FNa4O4V in #4 was studied in an optimally tuned hybrid, where its theoretical band gap equals 7.50 eV. Within HSE06 hybrid DFT, AsO12Sb7 in #160 is found to have a theoretical band gap of 4.29 eV. Within HSE06 hybrid DFT, Pb2S3Tl2 in #15 is found to have a theoretical band gap of 1.41 eV. Within r2SCAN meta-GGA, CdHg2S3 in #5 is found to have a theoretical band gap of 1.74 eV. Ta5Ti3V16 in #215 was studied in r2SCAN meta-GGA, where its theoretical band gap equals 0.00 eV. Within r2SCAN+rVV10, As2CaCu2 in #139 is found to have a theoretical band gap of 0.00 eV. C2TiW in #160 was studied in r2SCAN meta-GGA, where its theoretical band gap equals 0.00 eV. CoNbO4 in #109 was studied in HSE06 hybrid DFT, where its theoretical band gap equals 3.28 eV. Rb3LiS2 in Ibam was studied in r2SCAN meta-GGA, where its theoretical band gap equals 2.45 eV. N6Ta2Ti3 in #119 was studied in r2SCAN meta-GGA, where its theoretical band gap equals 0.00 eV. Within HSE06 hybrid DFT, BiCsInSb in #7 is found to have a theoretical band gap of 1.00 eV. AcNb2O8Y in #82 was studied in DD-r2SCANH with spin-orbit coupling, where its theoretical band gap equals 6.38 eV. Bi2RhS4Br in C2/m was studied in HSE06 hybrid DFT, where its theoretical band gap equals 1.45 eV. Within HSE06 hybrid DFT, CsCuO in #63 is found to have a theoretical band gap of 2.20 eV. BF4Li in #88 was studied in r2SCAN0, where its theoretical band gap equals 12.33 eV. perovskite F3RbV was studied in HSE06 hybrid DFT, where its theoretical band gap equals 4.14 eV. Within r2SCAN+U, Ba2CoO7Ti2 in #15 is found to have a theoretical band gap of 2.12 eV. MnO in P42/mnm was studied in r2SCAN+U, where its theoretical band gap equals 0.98 eV. In experiments on MnO (Fm-3m), the band gap is 4.13 eV (powder, UV-vis spectroscopy). Within r2SCAN+D3, Ca(OH)Br·H2O in #25 is found to have a theoretical band gap of 4.33 eV. Within HSE06 hybrid DFT, Ba2O12Rb2W3 in #5 is found to have a theoretical band gap of 5.94 eV. Within r2SCAN+rVV10, BeP2O4F4 in I-42d is found to have a theoretical band gap of 7.43 eV. CsNa2Br3 in Immm was studied in HSE06 hybrid DFT, where its theoretical band gap equals 5.25 eV. beta-OPb in #57 was studied in evGW0, where its theoretical band gap equals 3.04 eV. As measured, it has a band gap of 2.8 eV (massicot). PS4Sc in #12 was studied in HSE06 hybrid DFT, where its theoretical band gap equals 2.41 eV.